[r²SCAN] chalcopyrite-type NaPN₂: cell volume per atom = 10.7 Å3/atom [measured: volume 10.78 Å³/atom (diffraction)]
[r²SCAN] CuPS (space group Pnma): cell volume per atom = 17.3 Å3/atom
[r²SCAN+U] magnetoplumbite-type Cr₉Ga₃SrO₁₉: cell volume per atom = 10.3 Å3/atom
[r²SCAN+U] Ti₃CaO₇ (space group Pnma): cell volume per atom = 13.3 Å3/atom
[r²SCAN] Bi₂Mg₂Sr (space group P3̄m1): cell volume per atom = 32.0 Å3/atom
[r²SCAN] Cu₂S (space group P4₃2₁2): cell volume per atom = 14.6 Å3/atom [measured: volume 15.02 Å³/atom (diffraction)]
[r²SCAN] AlFe₁₄Ge (space group Pm3̄m): cell volume per atom = 11.9 Å3/atom
[r²SCAN+U] Mn₄O₉P₂ (space group P2₁/c): cell volume per atom = 11.9 Å3/atom
[r²SCAN+rVV10] Nd2MgZnAs2O2 (space group P-4m2): cell volume per atom = 18.8 Å3/atom
[r²SCAN] Sr₇HfB₆O₁₈ (space group R3̄): cell volume per atom = 13.3 Å3/atom
[r²SCAN] MgGaO₅P (space group C2/c): cell volume per atom = 10.7 Å3/atom
[r²SCAN] theta-Al₂O₃: cell volume per atom = 9.4 Å3/atom [measured: volume 9.37 Å³/atom (diffraction)]
[r²SCAN] MoTi₄C₅ (space group I4/m): cell volume per atom = 10.1 Å3/atom
[r²SCAN] LiRb₂SbCl₆ (space group Fm3̄m): cell volume per atom = 28.0 Å3/atom
[HSE] V₂Ga₄O₉ (space group P3̄c1): cell volume per atom = 9.8 Å3/atom
[vdW-DF3-opt2] 1T-TiTe2 (space group P-3m1): cell volume per atom = 26.3 Å3/atom [measured: volume 26.76 Å³/atom (diffraction)]
[r²SCAN] GaIrZr₄ (space group I422): cell volume per atom = 20.1 Å3/atom
[r²SCAN] Sn₂Mn (space group I4/mcm): cell volume per atom = 21.1 Å3/atom [measured: volume 19.94 Å³/atom (157 K, diffraction)]
[r²SCAN] MgGeTeO₆ (space group P3̄1c): cell volume per atom = 10.8 Å3/atom
[r²SCAN+D4] C₂H₆Te₂ (space group C2/c): cell volume per atom = 14.2 Å3/atom
[r²SCAN] fcc Gd: cell volume per atom = 32.7 Å3/atom [measured: Gd (P63/mmc): volume 33.10 Å³/atom (diffraction)]
[r²SCAN+rVV10] ZrSe₂Cl₂ (space group C2/m): cell volume per atom = 24.8 Å3/atom
[r²SCAN] GaK₃F₆ (space group Fm3̄m): cell volume per atom = 16.4 Å3/atom [measured: volume 16.26 Å³/atom (diffraction)]
[r²SCAN+U] Cu3Mo2O9 (space group Pnma): cell volume per atom = 13.9 Å3/atom [measured: volume 13.74 Å³/atom (diffraction)]
[r²SCAN+rVV10] Pb₃SiTe₄ (space group Pm3̄m): cell volume per atom = 32.1 Å3/atom
[r²SCAN] Ba3MgSb2O9 (space group P63/mmc): cell volume per atom = 14.3 Å3/atom [measured: volume 14.21 Å³/atom (diffraction)]
[r²SCAN] Cr₄MnZnS₈ (space group F4̄3m): cell volume per atom = 18.1 Å3/atom
[r²SCAN] NaCl-type SnS: cell volume per atom = 24.5 Å3/atom [measured: volume 24.39 Å³/atom (diffraction)]
[r²SCAN] LaPtP (space group P63/mmc): cell volume per atom = 21.2 Å3/atom
[r²SCAN] AlNaH₄ (space group I4₁/a): cell volume per atom = 11.2 Å3/atom [measured: volume 11.92 Å³/atom (diffraction)]
[r²SCAN] Hf₄BN₃ (space group Pm3̄m): cell volume per atom = 12.1 Å3/atom
[HSE] AlErO₃ (space group Pnma): cell volume per atom = 10.0 Å3/atom